First-principles data

Calculations on a sulfur-for-carbon substitution (site 1 of 4) in C8 Hf7 Zr1 in #123 (12.5% S substitution) with GGA-PBE yield an a of 4.735 Å, a unit cell dimension c of 9.426 Å, a ⟨d_NN⟩ (dopant site, 6-fold coordination) of 2.418 Å and a ΔV/V (per-atom volumes) of 4.779 %. With GGA-PBEsol, we obtain for Ba1 O6 Pb1 Ti2 in #25 an a of 3.928 Å, a lattice parameter b of 7.843 Å and a unit cell dimension c of 4.102 Å. Calculations on Ta₆Ni₁₆Si₇ G phase with GGA-PBEsol yield an a of 11.12 Å. Experimentally, it has a = 11.217 Å (powder X-ray diffraction). With GGA-PBEsol, we obtain for a selenium-for-nitrogen substitution (site 2 of 4) in N2 Nb1 Ta1 in #25 (substituted fraction x = 1/12) an a of 2.980 Å, a lattice parameter b of 8.746 Å, a unit cell dimension c of 5.161 Å, a ⟨d_NN⟩ (dopant site, 6-fold coordination) of 2.386 Å and a ΔV/V (per-atom volumes) of 5.254 %.